Calculated properties

[GGA-PBEsol] LiCO₂ (P2₁/c, monoclinic): volume = 9.3 Å³ per atom
[SevenNet-0 (machine-learned potential)] sodium niobium oxide (Pm, monoclinic) (remark: doubtful): volume = 13.2 Å³ per atom [expt.: NaNbO3 (Pbcm): volume 11.92 Å³/atom (diffraction)]
[DFT-LDA] Ag₆InSn (P4/mmm, tetragonal), +2% (001) biaxial strain: volume = 17.5 Å³ per atom
[MACE-MPA-0 (machine-learned potential)] Li₃In₂ (R-3m, rhombohedral): volume = 19.1 Å³ per atom [expt.: volume 19.18 Å³/atom (diffraction)]
[SevenNet-l3i5 (machine-learned potential)] Zn₂HfSnO₆ (R3, rhombohedral): volume = 11.8 Å³ per atom
[PET-OMAD-S+D3(BJ) (machine-learned potential)] tantalum diarsenide (C2/m, monoclinic), -0.8% (010) biaxial strain: volume = 16.9 Å³ per atom
[PBE+D3(BJ)] silver(I) selenide (Fm-3m, cubic), +2.4% (001) biaxial strain: volume = 21.2 Å³ per atom [expt.: unstrained Ag2Se (P212121): volume 19.80 Å³/atom (diffraction)]
[GFN1-xTB (tight binding)] In₆P₃As₂Sb (P3m1, trigonal): volume = 28.2 Å³ per atom
[PET-MAD-S 1.6 (machine-learned potential)] Nb5CN4 (R-3m), at 20 GPa: volume = 10.3 Å³ per atom
[GGA-PBEsol] InBeN (Cmce, orthorhombic): volume = 13.2 Å³ per atom
[GGA-PBE] HfSn₃O₈ (Pm, monoclinic): volume = 18.8 Å³ per atom
[r²SCAN] Sc₂InGaSe₆ (R3, rhombohedral), +1% (0001) biaxial strain: volume = 24.4 Å³ per atom
[GGA-PBE] dihafnium sulfide (P6₃/mmc, hexagonal): volume = 19.6 Å³ per atom
[optB88-vdW] Sc₃V₃Bi₂ (Amm2, orthorhombic), at 1 gigapascals (remark: doubtful): volume = 20.0 Å³ per atom
[PBE+D4] Mg₃Zn₂O₅ (C2/m, monoclinic), -1.6% (001) biaxial strain: volume = 9.6 Å³ per atom
[PET-OMat-S (machine-learned potential)] NiAg₂In (P3m1, trigonal), at 6 gigapascals: volume = 16.5 Å³ per atom